{"formula": "ZrAsN", "sg": "Cmcm", "xc": "HSE06", "calculated E_gap [eV]": 0.00}
{"formula": "Zr3TaMo4C8", "sg": "P6_3/mmc", "xc": "r²SCAN", "calculated E_gap [eV]": 0.00}
{"formula": "Hf2Ta5Ge2C6", "sg": "R-3m", "xc": "r2SCAN+rVV10", "calculated E_gap [eV]": 0.00}
{"formula": "Sc3BO6", "sg": "Pnma", "xc": "r2SCANh", "calculated E_gap [eV]": 5.80}
{"formula": "LuCuTeSe", "sg": "P3m1", "xc": "DD-r2SCANH with spin-orbit coupling", "calculated E_gap [eV]": 1.48}
{"formula": "KNa7Ba4Mg4(PO4)8", "sg": "P1", "xc": "r²SCAN", "calculated E_gap [eV]": 6.00}
{"formula": "chalcopyrite MgSnAs2", "sg": "I-42d", "xc": "HSE06", "calculated E_gap [eV]": 1.24}
{"formula": "RuTa2O6", "sg": "P4_2/mnm", "xc": "r²SCAN", "calculated E_gap [eV]": 0.97}
{"formula": "Bi7Mg5Te16", "sg": "R3m", "xc": "r2SCAN+rVV10", "calculated E_gap [eV]": 0.00}
{"formula": "PbLa2S4", "sg": "I-42d", "xc": "HSE06", "calculated E_gap [eV]": 2.78}
{"formula": "Ba2Pa2O7", "sg": "Fd-3m", "xc": "r2SCANh", "calculated E_gap [eV]": 2.37}
{"formula": "CsBa3La4Au12Zn4", "sg": "P6/mmm", "xc": "r²SCAN", "calculated E_gap [eV]": 0.00}
{"formula": "Cs2Pd9Pt6Te30", "sg": "P-31m", "xc": "r²SCAN", "calculated E_gap [eV]": 0.00}
{"formula": "Gd3Be2AlO8", "sg": "P21/c", "xc": "HSE06", "calculated E_gap [eV]": 6.04}
{"formula": "mercuric sulfate", "sg": "Pmn2_1", "measured": "band gap = 4.13 eV (298 K, UV-Vis-NIR transmittance)", "xc": "HSE06", "calculated E_gap [eV]": 3.25}
{"formula": "rutile-type zirconia", "measured": "ZrO2 (phase not stated): band gap = 5.8 eV (indirect)", "xc": "HSE06", "calculated E_gap [eV]": 5.21}
{"formula": "Rb2Ga2O(BO3)2", "sg": "P2_1/c", "xc": "G0W0 with spin-orbit coupling", "calculated E_gap [eV]": 7.06}
{"formula": "Au17GaAl18S36", "sg": "Amm2", "xc": "HSE06", "calculated E_gap [eV]": 1.41}
{"formula": "CsBa7Ir12O36(O2)", "sg": "P1", "xc": "r²SCAN", "calculated E_gap [eV]": 0.00}
{"formula": "LuAuO2", "sg": "R-3m", "xc": "HSE06", "calculated E_gap [eV]": 3.55}
{"formula": "magnesium pyrovanadate", "sg": "P2_1/c", "xc": "HSE06", "calculated E_gap [eV]": 4.23}
{"formula": "TiGe3O6", "sg": "R3", "xc": "HSE06", "calculated E_gap [eV]": 2.46}
{"formula": "Li7Ag2As3", "sg": "P63/mcm", "xc": "HSE06", "calculated E_gap [eV]": 0.21}
{"formula": "indium antimonate", "sg": "P2_1/c", "xc": "r2SCAN+rVV10", "calculated E_gap [eV]": 1.72}
{"formula": "GdHf3Ti8O23Cl", "sg": "P1", "xc": "HSE06", "calculated E_gap [eV]": 4.79}
{"formula": "CsKPbTiO4", "sg": "R3", "xc": "DD-r2SCANH with spin-orbit coupling", "calculated E_gap [eV]": 6.40}
{"formula": "ilmenite-type sodium bismuthate", "measured": "band gap = 2.6 eV", "xc": "HSE06", "calculated E_gap [eV]": 2.79}
{"formula": "Cu6Ga6Te5Se7", "sg": "P1", "xc": "HSE06 with spin-orbit coupling", "calculated E_gap [eV]": 1.19}
{"formula": "Y4Mg4ON2Se5BrF", "sg": "P-1", "xc": "r2SCAN+rVV10", "calculated E_gap [eV]": 3.16}
{"formula": "AgPaO3", "sg": "Pnma", "xc": "HSE06", "calculated E_gap [eV]": 3.62}
{"formula": "magnesium nickel hydride", "sg": "C2/c", "measured": "band gap = 1.68 eV (low-temperature monoclinic, powder, resistivity and reflection)", "xc": "r²SCAN", "calculated E_gap [eV]": 1.91}
{"formula": "Sr3Yb2As3", "sg": "P6_3/mcm", "xc": "HSE06", "calculated E_gap [eV]": 0.10}